Benchmark for Magnéli phase Ti7O13

Volume: experiment: 10.52 Å³/atom (diffraction); 10.52 Å³/atom (diffraction) | calculated: r2SCAN+U 10.65 Å³/atom; r2SCAN 10.52 Å³/atom
Cohesive energy: experiment: 6.5599 eV per atom (triclinic, 0 K) | calculated: r2SCAN 6.78 eV/atom
Formation energy: experiment: -6178 kJ/mol, or -3.2016 eV/atom (formation enthalpy, 298 K) | calculated: r2SCAN -3.291 eV/atom; r2SCAN+U -3.266 eV/atom